Computed values

| Formula | Space group | Case | Functional | Result | experiment |
|---|---|---|---|---|---|
| chromium(III) oxyhydroxide | #160 | - | DFT-HSE06 | computed band gap 4.8 eV | CrO(OH) (phase not stated): optical gap 3.0 eV (n-type inner layer of passive film on Cr, pH 8.5 buffer, photocurrent spectroscopy) |
| NbS4 | #12 | - | HSEsol | volume 23 Å³/atom | - |
| YSCl | #59 | - | G0W0 from r²SCAN (with r²SCAN's spin-orbit coupling added) | computed least direct gap by G0W0 with spin-orbit coupling 4.76 eV; computed excess of the least direct gap over the band gap by G0W0 with spin-orbit coupling 0.00 eV | - |
| Rb2NaMoF6 | P4/mmm | - | r²SCAN+U | density 4.15 g/cm³; energy above competing phases 66 meV/atom | Rb2NaMoF6 (elpasolite, Fm-3m): density 4.13 g/cm³ (powder) |
| SiO2 | P6222 | - | DFT-HSE06 | computed least direct gap 7.70 eV | SiO2 (P42/mnm): optical gap 8.75 eV (single crystal, 290 K, optical absorption threshold) |
| α-quartz-type ferric orthophosphate | - | - | DFT-PBE | volume 15 Å³/atom | volume 13.66 Å³/atom (293 K, diffraction) |
| MnBrCl | #62 | - | r²SCAN+U | net moment 0.0 μB/atom | - |
| CoCs2Cl5 | #123 | - | r²SCAN+U+rVV10 | net moment 0.0 μB/atom | - |
| scheelite-type ytterbium(III) phosphate | - | - | the free ion's multiplets | free f ion's effective moment at 300 K 4.5 μB | - |
| GaZnRh4Co2 | #166 | double counting: fixed, kelvin: 600 | PBEsol+DMFT at 600 K with a fixed double counting | magnetic ions' share of the states at the poorer edge of the gap by DMFT, taken as 0 if there is no gap or a wide band sets it 0.0 %; mean lasting moment of the Co atoms by DMFT 1.9 μB | - |
| radium dichloride | #164 | - | DFT-PBE | net moment 0.0 μB/atom | - |
| Bi2Mn2Cs | #12 | - | DFT-r2SCAN | density 6.45 g/cm³; energy above competing phases -6 meV/atom; cohesive energy 2.60 eV/atom; states at Fermi level 0.19 per eV per atom | - |
| CrPSe3 | #43 | - | DFT-PBE | computed least direct gap 0.57 eV | - |
| SnInZnN3 | #9 | - | DFT-r2SCAN | density 6.66 g/cm³; energy above competing phases 14 meV/atom; cohesive energy 3.66 eV/atom | - |
| ThBiRaCsO6 | #129 | - | DFT-r2SCAN | computed band gap 2.2 eV | - |
| CaBe2Ge2-type Ir2YSi2 | - | compare: structure | DFT-PBE | volume in PBE 16.82 Å³ per atom; formation energy in PBE -1.060 eV per atom | volume 16.12 Å³/atom (293 K, diffraction) |
| L12 Rh3Nb | - | - | DFT-r2SCAN | density 11.53 g/cm³; cohesive energy 6.24 eV/atom; states at Fermi level 0.501 per eV per atom | - |
| Ru3Pa3Th4 | #186 | - | DFT-r2SCAN | volume 26 Å³/atom | - |
| titanium nitride fluoride | #59 | - | r²SCAN+D3 | density 3.95 g/cm³; energy above competing phases 37 meV/atom | - |
| Li2BeS2 | Ibam | - | DFT-HSE06 | computed band gap 5.0 eV | - |
| W2Br3Cl3 | Pmmn | - | r²SCAN+U+rVV10 | largest atomic moment 1.85 μB; magnetisation 0.00 T; lead of parallel spins over the best other order -226 meV per magnetic atom | - |
| barium platinate | #194 | - | DFT-HSE06 | computed least direct gap 3.84 eV; density 8.27 g/cm³ | - |
| TiKF4 | #123 | - | DFT-PBEsol | energy of formation -3.1 eV/atom | - |
| Tl2C15F2 | P1 | - | DFT-HSE06 | computed band gap 0.0 eV | - |